First-principles data

Q: What does DFT (LDA) give for ScPdSn in F$\bar{4}$3m, #216 (remark: without LO-TO splitting)?
A: The highest Γ-point phonon frequency is 216 cm-1.

Measurements on CdS (F-43m) find a highest zone-centre phonon of 246 cm⁻¹ (film, 4.1 nm, 100 K, in situ resonant Raman).
Task: estimate the DFT-PBEsol result for zincblende cadmium monosulfide in F$\bar{4}$3m, #216 ((110) plane strained biaxially by -1%) (remark: without LO-TO splitting).
Answer: highest Γ-point phonon frequency 240 cm-1

Q: What does PET-MAD-S 1.6 (machine-learned potential) give for V$_2$Al$_3$ in P4/m, #83 (remark: without LO-TO splitting)?
A: The highest Γ-point phonon frequency is 390 cm-1.

Q: What does DFT-PBEsol give for AlGaSe$_5$ in I$\bar{4}$, #82 (under an applied pressure of 1.5 GPa) (remark: without LO-TO splitting)?
A: The highest Γ-point phonon frequency is 374 cm-1.

Task: estimate the rVV10 result for Sc$_5$N$_4$ in R$\bar{3}$m, #166 (remark: without LO-TO splitting).
Answer: highest Γ-point phonon frequency 580 cm-1

Task: estimate the DFT-PBEsol result for Ca$_4$ZnSe$_5$ in I$\bar{4}$m2, #119 (remark: without LO-TO splitting).
Answer: highest Γ-point phonon frequency 272 cm-1

Task: estimate the DFT-HSE06 result for YCr$_2$Ga$_2$C in P4/mmm, #123 (remark: without LO-TO splitting).
Answer: highest Γ-point phonon frequency 598 cm-1

Q: What does DFT-PBEsol give for Li2TlBiO4 in I-42m (remark: without LO-TO splitting)?
A: The highest Γ-point phonon frequency is 467 cm-1.

Q: What does DFT-HSE06 give for LiLuZn in P$\bar{6}$2m, #189 (remark: without LO-TO splitting)?
A: The highest Γ-point phonon frequency is 393 cm-1.

Q: What does DFT-PBEsol give for YPt$_6$Sb in P4/mmm, #123 (remark: without LO-TO splitting)?
A: The highest Γ-point phonon frequency is 210 cm-1.

Q: What does DFT-r2SCAN give for NaKAuAs in Ama2 (remark: without LO-TO splitting)?
A: The highest Γ-point phonon frequency is 220 cm-1.

Task: estimate the DFT-r2SCAN result for Sc$_4$Nb$_4$Sn$_3$Ge in I4mm, #107 (remark: without LO-TO splitting).
Answer: highest Γ-point phonon frequency 249 cm-1